First-principles data

Within SCAN, scheelite-type MoCaO4 (I41/a) (-2% biaxial strain in the (001) plane) is found to have a calculated E_gap of 3.75 eV. When unstrained MoCaO4 (tetragonal scheelite, I41/a) is measured, the band gap is 3.79 eV (powder, UV-vis diffuse reflectance).